DFT results

PBE+D3(BJ) predicts that BeIBr (No. 46) has a cell volume per atom of 30.4 Å³ per atom. r2SCAN+rVV10 gives ordered Cd₀.₅Zn₀.₅O (No. 156) a cell volume per atom of 13.8 Å³ per atom. PET-OMat-S (machine-learned potential) gives Bi₃Ni₃S₈ (No. 166) a cell volume per atom of 21.1 Å³ per atom. DFT-PBEsol predicts that ordered Cd₀.₂Mg₀.₅Zn₀.₃Te (No. 6) has a cell volume per atom of 31.9 Å³ per atom. DFT-PBEsol gives IrPd₂Ni₃Si₃ (No. 38) a cell volume per atom of 12.3 Å³ per atom. DFT-PBE gives CrTaO₄ (No. 119) a cell volume per atom of 12.3 Å³ per atom. Experiment gives AgGaSe2 (I-42d) a volume of 24.42 Å³/atom (diffraction). CHGNet 0.3.0 (machine-learned potential) predicts that chalcopyrite AgGaSe₂ has a cell volume per atom of 25.8 Å³ per atom. As measured, LaAlO3 (R-3c) has a volume of 10.85 Å³/atom (diffraction). WC gives rhombohedral LaAlO3 (R-3c) a cell volume per atom of 10.9 Å³ per atom. MACE-MPA-0 (machine-learned potential) predicts that AlB₃N₄ (No. 186) has a cell volume per atom of 7.0 Å³ per atom. DFT (r2SCAN) gives LuAl3 (P63/mmc) a cell volume per atom of 18.4 Å³ per atom. DFT-PBE gives ordered ScTa₀.₅Nb₀.₅O₄ (No. 3) a cell volume per atom of 11.9 Å³ per atom. DFT-PBEsol predicts that In₄BiP₃ (No. 107) has a cell volume per atom of 24.0 Å³ per atom. PET-OMat-S (machine-learned potential) gives La₂Ni₄Zn₃Ge₃ (No. 191) a cell volume per atom of 16.7 Å³ per atom. PET-OMat-S (machine-learned potential) gives SnSi3C4 (P3m1) a cell volume per atom of 11.9 Å³ per atom. DFT (LDA) predicts that Ni₆GaSi (No. 123) has a cell volume per atom of 10.3 Å³ per atom. rSCAN gives antifluorite Mg₂Ge a cell volume per atom of 21.5 Å³ per atom.